Computed values

Within r2SCAN+D3(BJ), hexagonal HgP$_{2}$ (P6$_{3}$/mmc, no. 194) is found to have a mean atomic volume of 22.5 Å³ per atom.
Within EAM (force field), tetragonal Ti$_{4}$AgAl$_{5}$ (P4/mmm, no. 123) is found to have a single-crystal elastic constant C44 of 26.88 GPa, a ν$_{H}$ of 0.360, a polycrystalline longitudinal sound velocity of 4.952 km/s, a transverse wave speed c$_{T}$ in a polycrystalline solid of 2.317 km/s and a Debye temperature Θ$_{D}$ from the average sound velocity of 300.0 K.
tetragonal Cu$_{2}$BiScSe$_{4}$ (I-42m, no. 121) was studied in LDA, where its calculated minimum vertical band gap equals 1.052 eV.
Within r²SCAN, tetragonal PdAuCu$_{2}$In$_{8}$ (I4/mmm, no. 139) is found to have a mean atomic volume of 21.7 Å³ per atom.
triclinic C$_{10}$H$_{14}$N$_{4}$O$_{3}$ (P-1, no. 2) was studied in HSE06+D3(BJ), where its calculated minimum vertical band gap equals 3.767 eV.
Within HSE06+D3(BJ), trigonal VMo$_{2}$S$_{4}$Te$_{2}$ (P3m1, no. 156) (lattice fixed to that of WMo$_{2}$S$_{4}$Te$_{2}$) is found to have a calculated energy band gap of 0.00 eV.
Ba2LaTaO6 (R-3) (+0.75% uniaxial strain along [1-100]) was studied in r²SCAN (remark: doubtful), where its average electron effective mass equals 0.77 m₀.
Within LDA, trigonal In$_{2}$Al$_{4}$As$_{3}$P$_{3}$ (P3m1, no. 156) is found to have a mean atomic volume of 23.0 Å³ per atom.
Within LDA, trigonal LuHBrI (P-3m1, no. 164) (P-3m1 configuration, 25% heteroatomic pairs) (remark: doubtful: it includes the strain energy of another functional's geometry) is found to have a formation energy of -1.60 eV atom⁻¹.
Within rMS-RPBEl, Pu3Ge (P4mm) is found to have a near-Fermi-level density of states (DOS, window half-width ≈ 0.4 eV) of 2.813 states/eV per atom and a largest atomic spin magnetic moment of 4.994 Bohr magnetons.
Within r²SCAN, SrCoSn2Ge (I4mm) is found to have a mean atomic volume of 22.4 Å³ per atom.
CaInI3 (R3m) was studied in HSE, where its bulk modulus B equals 13 GPa.
ZrPt2SSe5 (P3m1) was studied in r2SCAN+rVV10, where its mass density equals 7.519 g cm⁻³, its mean nearest-neighbor separation equals 2.550 angstrom, its a-axis lattice constant equals 3.712 angstrom, its lattice parameter c equals 16.81 angstrom and its mean bond length between the Zr site and its 6 nearest neighbours equals 2.679 angstrom.
Within MS1, Ir4MgZnTi2 (I4/mmm) is found to have a near-Fermi-level density of states (DOS, window half-width ≈ 0.2 eV) of 0.112 states/eV per atom.
monoclinic AgBi$_{2}$S$_{3}$F (P2$_{1}$/m, no. 11) was studied in GGA-PBEsol, where its calculated minimum vertical band gap equals 0.945 eV.
Within GGA-PBEsol, VS (Pnma) is found to have a mean atomic volume of 13.0 Å³ per atom. Experiment gives it a volume of 14.11 Å³/atom (diffraction).
rhombohedral Cd$_{3}$HgSe$_{4}$ (R3m, no. 160) was studied in LDA, where its bulk modulus B equals 65 GPa.
Within rSCAN, wurtsalt ZnZrN$_{2}$ (P3m1, no. 156) is found to have a calculated energy band gap of 2.49 eV.
Within r²SCAN, CdSiO3 (P21/c) (+2% uniaxial strain along [010]) is found to have a calculated energy band gap of 3.28 eV. Measurements on unstrained CdSiO3 (P21/c) find a band gap of 5.1 eV (powder, 10 K, synchrotron UV-VUV luminescence excitation edge).
silicon-III was studied in LDA, where its mean atomic volume equals 17.7 Å³ per atom. When it is measured, the volume is 18.26 Å³/atom (diffraction).
Within rev-vdW-DF2, trigonal Pb$_{3}$SeTe$_{2}$ (P-3m1, no. 164) is found to have a Hill-averaged shear modulus G$_{H}$ of 26.25 GPa, an E$_{Hill}$ of 65.73 GPa and a ν$_{H}$ of 0.252.
Within r2SCAN-L, trigonal Ta$_{2}$PdNi$_{3}$Al$_{2}$ (P3m1, no. 156) (remark: doubtful: it includes the strain energy of another functional's geometry) is found to have a formation energy of -0.43 eV atom⁻¹.
hexagonal CrMoPt$_{6}$ (P-6m2, no. 187) was studied in r²SCAN, where its a-axis lattice constant equals 5.516 angstrom, its lattice parameter c equals 4.580 angstrom and its mass density equals 18.14 g cm⁻³.
hexagonal niobium disulfide (P-6m2, no. 187) (lattice fixed to that of NbSe$_{2}$) was studied in r2SCAN+D3(BJ), where its mean nearest-neighbor separation equals 2.509 angstrom and its mean bond length between the S site and its 3 nearest neighbours equals 2.509 angstrom.